Simulation summary

compound & symmetry & system & theory & atomic volume [Å3/atom] & observed \\
\hline
hexagonal Cu1 Lu1 Sn1 & P63/mmc & - & DFT-PBEsol & 20 & - \\
orthorhombic Nb1 Ni3 & Fmmm & - & DFT-r2SCAN & 12 & Nb1 Ni3 (Pmmn): volume 12.32 Å³/atom (diffraction) \\
wurtzite CdS & P63mc & +1% (11-20) biaxial strain & DFT-PBEsol & 25 & unstrained CdS (P63mc): volume 25.12 Å³/atom (diffraction) \\
monoclinic Ca2 N2 Y1 & C2/m & - & DFT-HSE06 & 20 & - \\
orthorhombic Al3 Au2 Cu1 Hf1 Ti2 & Amm2 & - & DFT-r2SCAN & 17 & - \\
hexagonal Al1 B1 Cr2 & P63/mmc & uniaxial strain ε = +1.6% along [11-20] & SevenNet-0 (machine-learned potential) & 11 & - \\
monoclinic Cu2 Hg1 S1 Se1 Sn1 Te2 & Cm & - & DFT-PBEsol & 26 & - \\
Cd3HgSb4As4 & R3m & - & AM05 & 25 & - \\
monoclinic Bi1 Ca2 Nb1 O6 & C2/m & - & DFT (LDA) & 14 & - \\
tetragonal Ge1 Si1 Ta2 Zr2 & P4mm & - & DFT-r2SCAN & 18 & - \\
triclinic Hg1 Mg2 Se1 Te2 & P1 & - & DFT-HSE06 & 32 & - \\
MgV2O6 & C2/m & - & PET-OMAD-S (machine-learned potential) & 13 & volume 11.28 Å³/atom (diffraction) \\
AgAlSe2O8 & C2/m & - & DFT-HSE06 & 14 & - \\
orthorhombic Nb1 Ru2 Ta2 W1 & Cmmm & at 20 gigapascals & MACE-MPA-0 (machine-learned potential) & 15 & - \\
trigonal Ga2 Ni2 Sn1 & P-3m1 & -4.5% (0001) biaxial strain & DFT-HSE06 & 14 & - \\
tetragonal Mo2 Ta5 & I4/mmm & - & PET-OMAD-S (machine-learned potential) & 17 & - \\